Simulation summary

compound & symmetry & system & functional & computed energy band gap [eV] & measured \\
\hline
In3AlP4 & R3m & - & HSE & 1.92 & In3AlP4 (alloy, P63mc): band gap = 2.05 eV (nanostructure, 300 K, cathodoluminescence) \\
Ge$_2$HfO$_8$Zr & P2 & - & DFT-LDA & 3.23 & - \\
C$_2$Hf$_2$SiZr & P3m1 & biaxial ε$_∥$ = -1.2%, (0001) plane & GGA-PBE & 0.00 & - \\
SnHfSiO6 & P2 & +1% biaxial strain in the (001) plane & GLLB-SC & 6.51 & - \\
BN & Fmm2 & - & GGA-PBE & 3.45 & BN (hexagonal, P63/mmc): band gap = 6.4 eV (approximate) \\
HfN$_6$Ta$_3$Zr$_2$ & Pmm2 & under biaxial strain of +1% in the (010) plane, other dimensions fixed & r2SCAN+SOC & 0.00 & - \\
SnO2 & - & sheet, +2% uniaxial strain in its plane, at right angles to a shortest lattice vector & HSE & 4.31 & - \\
Al$_4$NP$_3$ & P$\bar{4}$3m & - & HSE & 1.32 & - \\
orthorhombic S$_2$Si & - & - & HSE & 3.71 & - \\
O$_4$SbSc & I4$_1$/amd & lattice parameters set to ScPO$_4$ values & HSE & 4.32 & - \\
Ag$_5$CuIn$_2$ & Pmm2 & - & GGA-PBEsol & 0.00 & - \\
Janus SnSSe & P3m1 & - & GW (G0W0@PBE) & 1.30 & SnSSe (alloy, P-3m1): band gap = 1.59 eV (nanostructure, diffuse reflectance) \\
33R-CSi & - & -3% [11$\bar{2}$0] uniaxial strain & GFN1-xTB (tight binding) & 2.09 & unstrained CSi (33R, R3m): band gap = 3.0 eV \\
HfZrO4 & P-4m2 & - & GGA-PBEsol & 4.19 & - \\
MgCdTe2 & P-4m2 & -2.4% uniaxial strain along [001], other dimensions held & GLLB-SC & 2.60 & - \\
BiSb & P2/m & - & GGA-PBEsol & 0.00 & - \\